Calculated properties

When TlCuMn2Te4 (Imm2) is calculated with r²SCAN+rVV10, the magnetic moment is 1.0 μB/atom.

We ran vdW-DF3-opt2 on RaPtO3 (P63mc) and found that its formation energy is -1.7 eV/atom.

When RbAgNi2F6 (R32) is calculated with r²SCAN+U, the formation energy is -2.2 eV/atom.

When Sc2UHfN4 (I4/mmm) is calculated with r²SCAN, the magnetic moment is 0.0 μB/atom.

We ran PBE on Sm3O4Br (P4/mmm) and found that its volume is 19 Å³/atom.

We ran r²SCAN on In3S5 (P-1) and found that its magnetic moment is 0.0 μB/atom.

When TlAuI2 (C2/m) is calculated with HSE06, the computed band gap is 3.5 eV.

Measurements on AgVO3 (C2/c) find a volume of 14.08 Å³/atom (diffraction). When AgVO3 (R32) is calculated with PBE, the volume is 60 Å³/atom.